{"formula": "NaRbAu2", "sg": "P4/mmm", "xc": "r2SCAN+D3(BJ)", "cell volume per atom [Å³ per atom]": 26}
{"formula": "GeS2", "sg": "P63mc, No. 186", "xc": "r2SCAN+D3(BJ)-ATM", "cell volume per atom [Å³ per atom]": 20, "experimental value": "GeS2 (I-42d): volume = 22.88 Å³/atom (diffraction)"}
{"formula": "VS2", "sg": "P63mc", "xc": "HSE06+D3(BJ)", "remark": "not the ground state; doubtful", "cell volume per atom [Å³ per atom]": 16}
{"formula": "InNb2C", "sg": "R-3m, No. 166", "xc": "TM", "cell volume per atom [Å³ per atom]": 16}
{"formula": "ZrMoS4", "sg": "R3m", "xc": "optB88-vdW", "cell volume per atom [Å³ per atom]": 20}
{"formula": "Mg2LiCuV2O8", "sg": "Amm2", "xc": "r2SCAN", "cell volume per atom [Å³ per atom]": 11}
{"formula": "Cd2MgBeTe4", "sg": "P-42m, No. 111", "xc": "r2SCAN+D3(BJ)", "cell volume per atom [Å³ per atom]": 31}
{"formula": "Rh5Mo3", "sg": "Amm2, No. 38", "xc": "r2SCAN", "cell volume per atom [Å³ per atom]": 14}
{"formula": "Ac2Cs2SeS3", "sg": "Pm, No. 6", "case": "under uniaxial strain of +1.6% in the [100] direction", "xc": "PET-MAD-S 1.6 (machine-learned potential)", "cell volume per atom [Å³ per atom]": 36}
{"formula": "ZnAgPt2", "sg": "Pmmm, No. 47", "xc": "HSEsol+SOC", "cell volume per atom [Å³ per atom]": 15}
{"formula": "Mg2CdZnO4", "sg": "P4mm", "xc": "r2SCAN", "cell volume per atom [Å³ per atom]": 11}
{"formula": "Sc2SbSe", "sg": "R-3m, No. 166", "xc": "r2SCAN", "cell volume per atom [Å³ per atom]": 23}